At the PET-OMat-S (machine-learned potential) level, Mg<sub>2</sub>SnSiN<sub>4</sub> (Pc, no. 7) shows a formation energy from the elements of -0.77 eV per atom.

According to DFT-r2SCAN, Te<sub>3</sub>Se (Im-3m, no. 229) has a formation energy from the elements of 0.13 eV per atom.

According to DFT-PBEsol, Sc<sub>6</sub>AlInN<sub>8</sub> (P2, no. 3) has a formation energy from the elements of -1.65 eV per atom.

At the r²SCAN+rVV10 level, Mg<sub>2</sub>HgZnO<sub>4</sub> (Amm2, no. 38) shows a formation energy from the elements of -1.86 eV per atom.

In experiments on MoTe2 (P21/m), the formation enthalpy is -84 kJ/mol (powder, 298.15 K, quoted from O'Hare and Hope). According to PET-OMat-S (machine-learned potential), 3R-molybdenum ditelluride (remark: doubtful: it includes the strain energy of another functional's geometry) has a formation energy from the elements of -0.27 eV per atom.

According to RPBE, Ti<sub>2</sub>Ta<sub>2</sub>NbVSi<sub>12</sub> (C2, no. 5) (remark: doubtful: it includes the strain energy of another functional's geometry) has a formation energy from the elements of -0.47 eV per atom.

According to DFT-PBEsol, Ti<sub>2</sub>SiGe<sub>3</sub> (P2/c, no. 13) has a formation energy from the elements of -0.54 eV per atom.

At the SevenNet-l3i5 (machine-learned potential) level, Li<sub>4</sub>Ge<sub>4</sub>Ta<sub>3</sub>NbO<sub>20</sub> (Pm, no. 6) shows a formation energy from the elements of -2.29 eV per atom.